DFT results

With GAM, we obtain for ordered In0.875Ga0.125Sb0.625As0.375 (P3m1, no. 156) (P = 8 GPa) a calculated energy band gap of 0.00 eV.

Experimentally, unstrained Ne (Fm-3m) has a band gap of 21.7 eV (exciton series limit in absorption and reflection). With GLLB-SC, we obtain for neon (Im-3m, no. 229) (+2% isotropic strain within the (001) plane) a calculated lowest direct band-gap energy E_dir of 21.61 eV.

As measured, AgInSe2 (I-42d) has a volume of 27.00 Å³/atom (diffraction). Calculations on chalcopyrite AgInSe2 (I-42d) with PBEsol yield a mean atomic volume of 27.3 Å³/atom.

With SevenNet-l3i5 (machine-learned potential), we obtain for Sc4RuCo3 (P4/mmm, no. 123) a shear modulus (VRH average) of 30.58 GPa, a VRH-averaged elastic modulus E of 84.96 GPa, a C11 of 201.5 GPa, a C12 of 95.57 GPa, a C13 of 91.79 GPa and a C33 of 190.4 GPa.

Calculations on MnFe7 (Im-3m) with PBEsol yield a lattice parameter a of 5.568 angstrom, a theoretical density of 8.580 g/cm³ and a ⟨dNN⟩ of 2.411 angstrom.

Calculations on Ti5MoCo4 (P4/mmm, no. 123) with SevenNet-0 (machine-learned potential) yield a mean atomic volume of 13.7 Å³/atom.

Calculations on Zn2Hg2SSe3 (R3m) with PET-MAD-S 1.6 (machine-learned potential) yield a ΔEf of -0.54 eV atom⁻¹.

With HSE06, we obtain for PbS (Amm2) (+1.5% biaxial strain in the (001) plane) a (001) out-of-plane strain of -0.869 %.

Calculations on BaBiAsO6 (P312, no. 149) with HSE06 yield a calculated lowest direct band-gap energy E_dir of 3.384 eV.

Calculations on Na2HI (P4/mmm) with PET-MAD-S 1.6+D3(BJ) (machine-learned potential) yield a mean atomic volume of 26.6 Å³/atom.

Calculations on Ba2MnS3 (Pnma, no. 62) (in the Ba2ZnS3 lattice) with PBEsol+DMFT yield a calculated energy band gap of 2.38 eV.

With r²SCAN, we obtain for Na2SrSe2 (P-3m1, no. 164) (+1% isotropic strain within the (11-20) plane) a mean atomic volume of 28.0 Å³/atom.

With LDA, we obtain for Ta2WN3 (P-6, no. 174) (remark: doubtful: it includes the strain energy of another functional's geometry) a ΔEf of -1.13 eV atom⁻¹.

Calculations on ordered Ti0.25Zr0.75SSe (P3m1, no. 156) with LDA (remark: doubtful: it includes the strain energy of another functional's geometry) yield a ΔEf of -1.45 eV atom⁻¹.

With PBEsol, we obtain for BiAlH6 (Fm-3m, no. 225) a ΔEf of 0.29 eV atom⁻¹.

Calculations on Y2W (I4/mmm, no. 139) (P = 8 GPa) with HSE06 yield a calculated energy band gap of 0.00 eV.

With LDA (VWN), we obtain for YClAt2 (R3m, no. 160) a calculated lowest direct band-gap energy E_dir of 1.765 eV.

With PET-MAD-S 1.6 (machine-learned potential), we obtain for In4GeSb2Se (I-42m) a lowest zone-center optical phonon frequency (negative if imaginary) of 40.20 cm-1.

Calculations on Pb2ScBiO6 (R-3, no. 148) (uniaxial strain ∥ [0001]: +1.5%) with PBEsol yield a conduction-band effective mass of 0.54 m_e.

With MACE-MPA-0+D3(BJ) (machine-learned potential), we obtain for Zn4AlGaO7 (P63/mmc, no. 194) an incompressibility of 161 GPa.

With MS-B86bl, we obtain for Co3Ni4 (I4/mmm) (at 6 GPa) a magnetic moment per atom of 1.13 μ_B/atom.

With HSE06, we obtain for Sn3HfO8 (C222, no. 21) a mean atomic volume of 13.7 Å³/atom.

Calculations on In2B2Al3Sb7 (R3m, no. 160) with PET-OMat-S (machine-learned potential) yield a C44 of 19.14 GPa, a Poisson's ratio from the Hill-averaged bulk and shear moduli of 0.302, a Vickers hardness HV from an empirical formula of 3.437 GPa, a longitudinal wave velocity of the polycrystalline aggregate of 4.025 km/s, a polycrystalline transverse sound velocity of 2.143 km/s and a θD from elastic constants of 233.8 K.

Calculations on Nb4Ag (I4/m, no. 87) with r²SCAN yield an incompressibility of 158 GPa.

With GW (G₀W₀@r2SCAN), we obtain for Be2Cd3SSe4 (I-4m2) a calculated energy band gap of 2.18 eV.

Calculations on a 2D sheet of ordered HfS0.5Se1.5 with r²SCAN yield a ΔEf of -1.61 eV atom⁻¹.

Calculations on Cd5Hg2S7 (R3m, no. 160) with SevenNet-l3i5 (machine-learned potential) yield a ΔEf of -0.50 eV atom⁻¹.

Calculations on CaLaGaSn (Amm2, no. 38) with SG4 yield a N(E) within ~0.2 eV of EF of 0.560 states/eV per atom and an average Fermi velocity of 3.056 10⁵ m/s.

Calculations on Hf3Pt2S7Se3 (P3m1, no. 156) with GLLB-SC yield a direction-averaged hole mass mh (harmonic mean) of 0.286 m_e.

With rVV10, we obtain for Co2Cu3 (R-3m, no. 166) a magnetic moment per atom of 0.64 μ_B/atom.

Calculations on Ta5WTi4 (P4/mmm, no. 123) (P = 3 GPa) with optPBE-vdW yield a N(E) within ~0.2 eV of EF of 1.765 states/eV per atom.

With MS2, we obtain for GaB4NP4 (R3m) (remark: doubtful: it includes the strain energy of another functional's geometry) a ΔEf of -0.14 eV atom⁻¹.